GGA-PBEsol run on Zn2Hg3Se2Te3 [R3m, rhombohedral] finished: volume = 30 Å³ per atom
r²SCAN run on PbMgSi2Sb4 [I-4, tetragonal] (remark: doubtful: it relaxed to a cell whose proportions differ from the given one's by over 8%) finished: volume = 32 Å³ per atom
vdW-DF2 run on ZnCd3Se4 [Amm2, orthorhombic] finished: volume = 31 Å³ per atom
LAK run on L12 Pt3Hf finished: volume = 17 Å³ per atom; vs experimental value: Pt3Hf (P63/mmc): volume 15.83 Å³/atom (diffraction)